First-principles data

At the DFT (PBEsol) level, AlInN₄Sc₂ [Pmm2, No. 25] (-2.4% biaxial strain parallel to (001), zero out-of-plane strain) shows a harmonic mean of the directional hole effective masses of 0.579 mₑ and an avg. in-plane stress (+ = tension) of -13.97 GPa.
According to GW (G₀W₀@PBEsol), Al₂BiO₆Sc [P-3m1, No. 164] has a computed direct band gap of 3.636 eV.
Measurements on CdCl2 (R-3m) find a band gap of 6.4 eV (single crystal, near-normal-incidence reflectance). According to AM05, CdCl₂ (cadmium chloride) [Pbcn, No. 60] has a computed direct band gap of 2.430 eV.
In experiments on Cu2MgO3 (Pmmn), the volume is 9.94 Å³/atom (diffraction). At the CHGNet 0.3.0 (machine-learned potential) level, Cu₂MgO₃ [Cmc2₁, No. 36] shows an atomic volume of 11.6 Å3/atom.
According to DFT (PBE), Bi₄Ni₃Pr₃ [I-43d, No. 220] has a length of lattice vector a of 9.910 Å.
At the rSCAN level, cubic diamond (carbon) (remark: doubtful: it includes the strain energy of another functional's geometry) shows a total energy with respect to the R-3 structure of -863.2 meV atom⁻¹.
Experiment gives SiO2 (P42/mnm) an optical gap of 8.75 eV (single crystal, 290 K, optical absorption threshold). According to hybrid DFT (HSE06), stishovite (silica) [P4₂/mnm, No. 136] has a computed E_gap of 6.89 eV.
At the DFT (PBEsol) level, BrNaPSc [R3m, No. 160] shows a computed direct band gap of 2.165 eV.
At the DFT (PBEsol) level, K₅LiSe₃ [P-62m, No. 189] shows an enthalpy of formation of -0.99 eV/atom.
At the DFT-LDA level, As₂CaCoNi [I-4m2, No. 119] (+2% isotropic strain within the (110) plane) shows an electronic density of states near the Fermi level (within about 0.2 eV) of 0.869 states/eV per atom, a near-E_F spin polarization of -17.53 % and a largest local magnetic moment (spin contribution) of 0.384 μB.
At the DFT-LDA level, Li3SbS4 [P-43m] shows an atomic volume of 26.1 Å3/atom.
According to PBE+D3(BJ), a freestanding sheet of AsGeSe has an EA of 3.73 eV.